Simulation summary

compound, symmetry, case, measured, theory, remark, result
Hf3NbCN2, No. 44, -, -, DFT (PBEsol), -, average DOS within approximately ±0.2 eV of the Fermi level 0.444 states/eV per atom; G_H 122.5 GPa; Hill Young's modulus E_H 314.4 GPa; ν (Hill average) 0.283; polycrystalline P-wave velocity 5.753 km/s; transverse acoustic velocity v_T in polycrystalline form 3.164 km/s
MgV2HfO6, No. 146, "neutral vanadium vacancy (Vac_V) (site 1 of 2), 40-atom cell, from the pure elements", -, r2SCAN meta-GGA, -, E_form 3.0 eV
VW8, I4/mmm, -, -, HISS, -, computed bandgap energy 0.0 eV
Ga2AlN3, No. 115, "neutral gallium vacancy (V_Ga) (site 1 of 3), 48-atom cell, from the pure elements", -, r2SCAN meta-GGA, "doubtful: the cell, or its vacuum, may be too small for this result", E_form 7.1 eV
Ti8CN4, No. 115, "tin substituting for titanium (Sn_Ti) (site 1 of 4), 1 in 16", -, DFT (PBEsol), -, average DOS within approximately ±0.4 eV of the Fermi level 0.556 states/eV per atom
BaLaTe2, No. 160, "calcium substituting for barium (Ca_Ba), 1 in 7", -, r2SCAN meta-GGA, -, average DOS within approximately ±0.4 eV of the Fermi level 0.520 states/eV per atom
AlB4P3As2, No. 160, "neutral aluminum on the boron site (Al_B) (site 4 of 4), 70-atom cell, from the pure elements", -, r2SCAN+D4, -, E_form -0.2 eV
Mn3Al3Si2Ge, No. 42, -, -, DFT (PBEsol), -, formation enthalpy -0.4 eV per atom
ordered Rb2Se0.5Te0.5, No. 166, -, -, PBEsol+D3(BJ), -, computed widest band gap in the vicinity of the Fermi level 1.815 eV; computed energy gap between occupied and unoccupied states 1.815 eV
Ti2IrRh9, No. 123, "neutral rhodium vacancy (V_Rh) (site 2 of 4), 48-atom cell", -, DFT (PBEsol), -, average DOS within approximately ±0.4 eV of the Fermi level 0.951 states/eV per atom
LaBiO2Te, P21/m, -, -, DFT (PBEsol), -, atomic volume 23 Å³ per atom
RuSn2, No. 140, "(100) surface, 6.4 Å film", -, HSE06 hybrid DFT, -, vacuum work function 3.9 eV
ordered Zr0.5Ti0.5O2, No. 109, "(110) surface, 7.1 Å film", "bulk Zr0.5Ti0.5O2 (alloy, Pbcn): band gap 3.65 eV (diffuse reflectance at room temperature)", DFT (PBEsol), -, computed bandgap energy 2.6 eV
IrCo2NiGa4, No. 166, "(10-10) surface, 3.6 Å film", -, r2SCAN meta-GGA, -, net magnetic moment μ 0.5 μB per atom
SrNiCuSi, No. 160, "(11-20) surface, 6.1 Å film", -, HSE06 hybrid DFT, -, average DOS within approximately ±0.2 eV of the Fermi level 0.522 states/eV per atom
Ti4Co7Ge3Si3, R3m, "Au substituting for Co (12-fold site), 1 in 14", -, r2SCAN meta-GGA, -, average DOS within approximately ±0.4 eV of the Fermi level 0.807 states/eV per atom
Zn4SSe2Te, No. 38, "neutral zinc vacancy (V_Zn) (next to 2 S and 2 Se), 32-atom cell, from the pure elements", -, HSE06 hybrid DFT, doubtful: it includes the strain energy of another functional's geometry, E_form 3.8 eV
Ca2RuIr3Si4, No. 115, "yttrium substituting for calcium (Y_Ca), 1 in 8", -, vdW-DF-C09, -, average DOS within approximately ±0.4 eV of the Fermi level 0.462 states/eV per atom
In5GaSb6, C2, "(100) surface, 6.8 Å film", -, PBEsol+D3(BJ), doubtful: it includes the strain energy of another functional's geometry, E_surf 0.7 J/m^2
Li2TlCl3, No. 71, "(010) surface, 5.1 Å film", -, r2SCAN meta-GGA, -, E_surf 0.1 J/m^2
Mg3Zn2In, No. 123, "(110) surface, 4.6 Å film", -, PBEsol+D3, doubtful: it includes the strain energy of another functional's geometry, E_surf 1.1 J/m^2
W2MoVTe8, No. 25, "gallium substituting for tungsten (Ga_W) (site 1 of 2), 1 in 4", -, r2SCAN+rVV10, -, average DOS within approximately ±0.4 eV of the Fermi level 0.252 states/eV per atom; degree of spin polarisation around E_F -0.56 %; total magnetization of the cell 2.62 μ_B; maximum spin magnetic moment on a single atom 1.564 μ_B
Au8In, No. 12, -, -, r2SCAN meta-GGA, -, B_0 142 GPa
RuNi4Si10, No. 12, "cobalt substituting for nickel (Co_Ni) (site 2 of 2), 1 in 12", -, HSE06 hybrid DFT, -, average DOS within approximately ±0.4 eV of the Fermi level 0.171 states/eV per atom